Computed values

AlBN<sub>2</sub> (P3m1, trigonal) (P = 16 GPa) was studied in GW (G₀W₀@PBE), where its theoretical VBM–CBM gap equals 5.51 eV.
Within PBE, YScIn<sub>2</sub>Al<sub>2</sub>N<sub>6</sub> (P3m1, trigonal) (+0.5% strain applied along the [0001] axis) is found to have a theoretical minimum direct band gap of 1.905 eV.
ZrSn<sub>2</sub>GeSi<sub>2</sub>N<sub>8</sub> (Pm, monoclinic) (ε = -4.5% along [001], all other strain components zero) was studied in LDA, where its E<sub>strain</sub> equals 11.24 meV per atom and its uniaxial normal stress (compression negative) equals -5.096 GPa.
Within PBEsol, Zr<sub>2</sub>SiN<sub>4</sub> (Fd-3m, cubic) is found to have a ν<sub>H</sub> of 0.271, a polycrystalline longitudinal sound velocity of 8.716 km s⁻¹, a transverse wave speed c<sub>T</sub> in a polycrystalline solid of 4.887 km s⁻¹ and a Debye temperature from elastic constants of 713.4 K.
Within LDA, a sheet of Bi<sub>3</sub>N<sub>4</sub> is found to have a work function of 6.41 eV.
Within PBE, ZrSSe (R3m, rhombohedral) is found to have an atomic volume of 25.4 Å3/atom.
ordered W<sub>0.5</sub>Mo<sub>0.5</sub>S<sub>2</sub> (P-6m2, hexagonal) (biaxially strained by -1.2% in the (0001) plane) was studied in PBE+D3(BJ), where its ε(0) equals 12.2.
Within r2SCAN, NaCl-type stannous selenide is found to have an atomic volume of 27.2 Å3/atom. In experiments on it, the volume is 27.27 Å³/atom (diffraction).
AgGaO<sub>2</sub> (silver gallate) (Cmmm, orthorhombic) was studied in PBE, where its ΔH<sub>f</sub> equals -1.10 eV per atom.
Within rev-vdW-DF2, WMoSeTe<sub>3</sub> (P3m1, trigonal) (P = 2 GPa) is found to have an atomic volume of 23.1 Å3/atom.
Within PBE, ordered Ba<sub>0.5</sub>Sr<sub>0.5</sub>Sn<sub>3</sub> (Fm-3m, cubic) is found to have an atomic volume of 30.0 Å3/atom.
HfTiCSi (R3m, rhombohedral) (biaxially strained by +3% in the (0001) plane) was studied in CHGNet 0.3.0 (machine-learned potential), where its atomic volume equals 14.9 Å3/atom.
Within PBE, Ti2WMoC4 (C2/m) (+1% biaxial strain in the (001) plane) is found to have an atomic volume of 10.4 Å3/atom.
Within MACE-MPA-0 (machine-learned potential), CoAgCu2 (C2/m) (+1% biaxial strain in the (001) plane) is found to have an atomic volume of 13.5 Å3/atom.
ZrSi<sub>2</sub>O<sub>6</sub> (C222, orthorhombic) was studied in PBE0@PBE, where its theoretical minimum direct band gap equals 7.778 eV.
Within LAK, A-type yttrium sesquioxide (P-3m1, trigonal) is found to have an atomic volume of 13.9 Å3/atom. As measured, Y2O3 (Ia-3) has a volume of 15.07 Å³/atom (298 K, diffraction).
fcc Ca (Fm-3m) was studied in PET-MAD-S 1.6 (machine-learned potential) (remark: doubtful), where its ΔE relative to I4/mmm equals -3.13 meV per atom.
Within HSE06@PBE, HfSiO<sub>4</sub> (hafnium(IV) silicate) (F-43m, cubic) (biaxially strained by +2% in the (111) plane, cell otherwise fixed) is found to have a theoretical VBM–CBM gap of 6.29 eV. In experiments on unstrained HfSiO4 (amorphous), the band gap is 6.0 eV.
orthorhombic tridymite (silicon(IV) oxide) (C222<sub>1</sub>, orthorhombic) (+1.6% strain applied along the [100] axis) was studied in non-SCC DFTB (tight binding), where its E<sub>strain</sub> equals 0.493 meV per atom and its uniaxial normal stress (compression negative) equals 0.722 GPa.
SrHgBi (P6<sub>3</sub>/mmc, hexagonal) was studied in LAK, where its N(E) within ~0.2 eV of E<sub>F</sub> equals 0.444 states/eV per atom.
InGaAlP3 (Cm) (-0.5% uniaxial strain along [010]) was studied in PBEsol, where its distance from indium to the furthest atom in its first coordination sphere equals 2.544 Å and its average strain perpendicular to the loading direction equals 0.128 %.
Pt<sub>2</sub>AgZn (Pmmm, orthorhombic) (biaxially strained by -2% in the (100) plane) was studied in PET-MAD-S 1.6 (machine-learned potential), where its atomic volume equals 15.1 Å3/atom.
Na<sub>2</sub>Si<sub>2</sub>O<sub>5</sub> (disodium disilicate) (P4/mmm, tetragonal) (biaxially strained by -1% in the (100) plane) was studied in PBEsol, where its atomic volume equals 9.6 Å3/atom. When unstrained Na2Si2O5 (P21/c) is measured, the volume is 13.09 Å³/atom (diffraction).
hexagonal-diamond germanium (P6<sub>3</sub>/mmc, hexagonal) (+0.8% strain applied along the [11-20] axis) was studied in AM05, where its lowest zone-center optical phonon frequency (negative if imaginary) equals 49.52 cm⁻¹.
Within LDA, Ag2Al2SeS3 (C2) (+3% biaxial strain in the (001) plane) is found to have a theoretical minimum direct band gap of 1.365 eV.
Within PW91, Al<sub>4</sub>PAs<sub>2</sub>Sb (Pmm2, orthorhombic) (-0.5% strain applied along the [001] axis) is found to have a theoretical VBM–CBM gap of 0.98 eV.
HfZrSi2O8 (I-4m2) was studied in PBEsol, where its ΔH<sub>f</sub> equals -3.26 eV per atom.
ScAlSi (P-6m2, hexagonal) was studied in r2SCAN, where its N(E) within ~0.4 eV of E<sub>F</sub> equals 0.229 states/eV per atom.
Within MEAM (force field), AlN (aluminium nitride) (Fm-3m, cubic) (biaxially strained by +1% in the (111) plane) is found to have an E<sub>strain</sub> of 3.621 meV per atom and a direction-averaged in-plane stress σ<sub>ip</sub> (positive for tension) of 6.601 GPa.
Within RPBE, TaTiSi2 (Cmmm) (remark: doubtful: it includes the strain energy of another functional's geometry) is found to have a ΔH<sub>f</sub> of -0.31 eV per atom.
Within LDA, In<sub>2</sub>GaAl<sub>2</sub>P<sub>5</sub> (Imm2, orthorhombic) is found to have a ΔH<sub>f</sub> of -0.42 eV per atom.
Al<sub>3</sub>As<sub>2</sub>Sb (P3m1, trigonal) (biaxially strained by +0.5% in the (10-10) plane) was studied in PET-OMat-S (machine-learned potential) (remark: without LO-TO splitting), where its top zone-centre optical mode equals 351 cm⁻¹.